{"compound": "In2Hf2O7", "space_group": "C2/m", "method": "PBEsol", "lowest q = 0 optical phonon frequency ν_opt (minus sign if imaginary) [cm⁻¹]": 26.85, "⟨ε∞⟩": 3.964, "long-wavelength refractive index n∞ averaged over polarisation directions": 1.991}
{"compound": "matlockite (PbFCl)", "space_group": "P4/nmm, no. 129", "system": "(100) surface plane, 6.1 Å film", "method": "HSE06@PBE", "calculated Eg^dir [eV]": 4.522, "observed": "bulk PbFCl (P4/nmm): band gap = 5.2 eV (single crystal, reflection spectroscopy)"}
{"compound": "(110)-oriented α-Ta surface", "system": "7.0 Å film", "method": "PBE", "density of states within about 0.2 eV of the Fermi energy [states/eV per atom]": 1.287}
{"compound": "tetragonal CaPbMo2O8", "space_group": "I-4, no. 82", "system": "neutral vacancy on the Mo sublattice (site 2 of 2), 24-atom cell, from the pure elements", "method": "r2SCAN+rVV10", "remark": "doubtful: it includes the strain energy of another functional's geometry", "ΔEf [eV]": 15.28}